{"compound": "Pb3C2Ge", "space_group": "P3m1", "method": "r²SCAN", "electronic density of states near the Fermi level (within about 0.4 eV) [states/eV per atom]": 0.217}
{"compound": "In4AlP2Sb3", "space_group": "Imm2", "system": "-1% biaxial strain in the (001) plane", "method": "PBEsol", "calculated Eg [eV]": 0.00}
{"compound": "NbAsP", "space_group": "Cm, monoclinic", "system": "8 GPa", "method": "PBE", "remark": "doubtful: the average over energy may be far from the value at the Fermi level itself, and can even change the other way", "electronic density of states near the Fermi level (within about 0.4 eV) [states/eV per atom]": 0.144}
{"compound": "Ba2ZrTiO6", "space_group": "P4mm", "system": "started as Cm", "method": "GW (G0W0@PBE)", "calculated lowest direct band-gap energy E_dir [eV]": 3.969}
{"compound": "VSnS4", "space_group": "P-3m1, trigonal", "system": "under uniaxial strain of +2% in the [1-100] direction", "method": "LDA", "magnetic moment per atom [μ_B/atom]": 0.17}
{"compound": "WSe2", "system": "sheet", "method": "SCAN", "remark": "without LO-TO splitting", "highest-frequency Γ mode without LO–TO splitting [1/cm]": 312}
{"compound": "ordered Hf0.5Zr0.5Ge0.5Si0.5O4", "space_group": "P-1, triclinic", "method": "r²SCAN", "ΔHf [eV/atom]": -2.96}
{"compound": "SnTe", "space_group": "Cmcm, orthorhombic", "method": "rev-vdW-DF2", "V/N [Å³/atom]": 31.9, "measured": "SnTe (Fm-3m): volume 31.55 Å³/atom (diffraction)"}
{"compound": "PbSc2TiO6", "space_group": "R32, rhombohedral", "system": "6 GPa", "method": "HSE06", "calculated Eg [eV]": 2.43}
{"compound": "Ir2PtCuAl8", "space_group": "C222, orthorhombic", "method": "PBEsol", "V/N [Å³/atom]": 15.6}
{"compound": "SnMgO2", "system": "two-dimensional (2D) nanosheet", "method": "r²SCAN", "valence band maximum below the vacuum level [eV]": 5.43}
{"compound": "Ga3As2Sb", "space_group": "I-4m2, tetragonal", "method": "PBE", "remark": "doubtful", "elastic stiffness coefficient c44 [GPa]": 42.07, "ν (Hill average)": 0.253, "Vickers hardness (empirical model) [GPa]": 4.988, "polycrystalline longitudinal sound velocity [km s⁻¹]": 4.410, "S-wave velocity of the polycrystalline material [km s⁻¹]": 2.537, "Debye temperature ΘD from the average sound velocity [K]": 283.4}
{"compound": "ordered Ge0.25Si0.75O2", "space_group": "C2, monoclinic", "system": "under biaxial strain of -1.2% in the (001) plane", "method": "PBE", "calculated lowest direct band-gap energy E_dir [eV]": 4.985}
{"compound": "AgIn2", "space_group": "R3m", "system": "at 1 GPa", "method": "PBE", "V/N [Å³/atom]": 23.3, "measured": "AgIn2 (I4/mcm) at ambient pressure: volume 22.17 Å³/atom (diffraction)"}
{"compound": "SnSi4CGe4", "space_group": "Cm, monoclinic", "method": "PET-MAD-S 1.6 (machine-learned potential)", "modulus of rigidity (Hill average) [GPa]": 54.70, "E_VRH [GPa]": 135.3, "ν (Hill average)": 0.237, "Vickers hardness (empirical model) [GPa]": 8.259, "polycrystalline longitudinal sound velocity [km s⁻¹]": 5.951, "S-wave velocity of the polycrystalline material [km s⁻¹]": 3.494}
{"compound": "BiSbSe3", "space_group": "Pnma", "method": "LDA", "V/N [Å³/atom]": 26.6}
{"compound": "In2CuSn3", "space_group": "P6_3/mmc, hexagonal", "method": "rev-vdW-DF2", "remark": "doubtful", "electronic density of states near the Fermi level (within about 0.4 eV) [states/eV per atom]": 0.501}
{"compound": "SiO2", "space_group": "C222_1, orthorhombic", "system": "under biaxial strain of -4.5% in the (100) plane", "method": "r²SCAN", "V/N [Å³/atom]": 13.4, "measured": "unstrained SiO2 (C2221): volume 15.08 Å³/atom (diffraction)"}
{"compound": "NaMgAs", "space_group": "P63/mmc", "method": "HSE06@PBE", "calculated Eg [eV]": 1.06}
{"compound": "ZrNbN2", "space_group": "P-6m2", "system": "+3% biaxial strain in the (0001) plane, other dimensions held", "method": "PBE", "mean nearest-neighbour distance [angstrom]": 2.279, "shortest Nb nearest-neighbour distance [angstrom]": 2.262, "longest Nb bond length in the first coordination shell [angstrom]": 2.262}
{"compound": "PbAl2HfO6", "space_group": "R32, rhombohedral", "method": "MACE-MPA-0 (machine-learned potential)", "V/N [Å³/atom]": 10.9}
{"compound": "WAlN2", "space_group": "P3m1, trigonal", "method": "AM05", "electronic density of states near the Fermi level (within about 0.2 eV) [states/eV per atom]": 0.664, "average Fermi velocity [10⁵ m/s]": 2.474}
{"compound": "GaAlNAs", "space_group": "Pmc2_1, orthorhombic", "method": "PET-OMat-S (machine-learned potential)", "V/N [Å³/atom]": 16.6}
{"compound": "VRhO3", "space_group": "R3c", "method": "PBE+U", "a-axis lattice constant [angstrom]": 5.158, "c-axis length [angstrom]": 14.00}
{"compound": "GeC7", "space_group": "P-6m2, hexagonal", "system": "at the lattice parameters of SiC7", "method": "PBE+D3(BJ)", "mean nearest-neighbour distance [angstrom]": 1.535, "avg. NN distance at the Ge site (3 neighbors) [angstrom]": 1.535}
{"compound": "ordered In0.5Al0.5N", "space_group": "P-6m2, hexagonal", "method": "MACE-MPA-0 (machine-learned potential)", "lowest Γ-point phonon frequency excluding acoustic modes (imaginary reported as negative) [1/cm]": -321.0}
{"compound": "YOBiS2", "space_group": "P4/nmm", "method": "PBE+D3(BJ)-ATM", "remark": "doubtful: the k-points may have missed a band edge, or a crossing of bands", "calculated Eg [eV]": 0.85}
{"compound": "ordered CdGe0.5Si0.5O3", "space_group": "R3, rhombohedral", "method": "PBEsol", "D_calc [g/cm^3]": 6.416, "mean nearest-neighbour distance [angstrom]": 1.897, "a-axis lattice constant [angstrom]": 5.019, "c-axis length [angstrom]": 15.01, "avg. NN distance at the Cd site (3 neighbors) [angstrom]": 2.188}
{"compound": "Na3VO4", "space_group": "I-42m, tetragonal", "system": "under biaxial strain of +0.8% in the (001) plane", "method": "PBEsol", "static dielectric constant": 5.4}
{"compound": "SnSi3CGe3", "space_group": "Pmm2, orthorhombic", "system": "under biaxial strain of -3.6% in the (001) plane", "method": "rSCAN", "electronic density of states near the Fermi level (within about 0.2 eV) [states/eV per atom]": 0.124}
{"compound": "InGa2BN4", "space_group": "P3m1, trigonal", "method": "GW (G0W0@PBE)", "calculated Eg [eV]": 1.65}
{"compound": "LaFeO3", "space_group": "P3m1", "method": "PW91+U", "directionally averaged hole effective mass (harmonic mean) [m_e]": 1.644, "highest spin moment of any atom [Bohr magnetons]": 4.248, "measured": "LaFeO3 (Pnma): ordered moment 4.6 μB (for Fe)"}